Experimentally, Fe3Ge (Pm-3m) has an ordered moment of 2.2 μB (for Fe, magnetization and Mossbauer spectroscopy).
Task: estimate the RPBE result for L12 Fe3Ge.
Answer: density of states within about 0.2 eV of the Fermi level 0.802 states/eV per atom, spin polarisation near the Fermi level -22.39 % and largest spin moment on one atom 2.295 μB

Task: estimate the rSCAN result for C3Pb2Si3Sn2 [P3m1].
Answer: density of states within about 0.2 eV of the Fermi level 0.307 states/eV per atom

Q: What does DFT-PBE give for Hf2GaAl [Cmmm] (+2% biaxial strain in the (010) plane)?
A: The density of states within about 0.2 eV of the Fermi level is 0.760 states/eV per atom, the energy relative to the unstrained cell is 6.911 meV/atom and the mean in-plane stress, positive in tension is 3.173 GPa.

Task: estimate the DFT-PBE result for WP2 (tungsten diphosphide) [C2/m] (at 1.5 GPa).
Answer: density of states within about 0.2 eV of the Fermi level 0.289 states/eV per atom

Q: What does PBE+D3(BJ) give for NbS2Se2W [P3m1]?
A: The density of states within about 0.2 eV of the Fermi level is 0.465 states/eV per atom.

Task: estimate the DFT-PBEsol result for Nb6InPb [Pm-3].
Answer: density of states within about 0.2 eV of the Fermi level 1.506 states/eV per atom

Task: estimate the DFT-PBEsol result for MoSi6W2 [Fmmm] (ε_[001] = +1.5%, uniaxial).
Answer: density of states within about 0.2 eV of the Fermi level 0.081 states/eV per atom, energy relative to the unstrained cell 4.326 meV/atom and uniaxial stress, positive in tension 6.784 GPa

Q: What does PW91 give for CrN2W [Pmm2]?
A: The density of states within about 0.2 eV of the Fermi level is 0.621 states/eV per atom and the mean Fermi velocity is 3.381 10⁵ m/s.

Task: estimate the DFT (r2SCAN) result for WC-type vanadium nitride [P-6m2] (remark: doubtful).
Answer: density of states within about 0.2 eV of the Fermi level 0.120 states/eV per atom

Task: estimate the DFT (LDA) result for Cr2FeSe4 [C2/m].
Answer: density of states within about 0.2 eV of the Fermi level 0.850 states/eV per atom

Q: What does DFT (LDA) give for ordered Ta0.4Nb0.6C [C2/m] (constrained to the Ta2Nb3N5 lattice)?
A: The density of states within about 0.2 eV of the Fermi level is 0.328 states/eV per atom.

Task: estimate the r2SCAN+rVV10 result for Pb9Si [R3m] (remark: doubtful).
Answer: density of states within about 0.2 eV of the Fermi level 0.250 states/eV per atom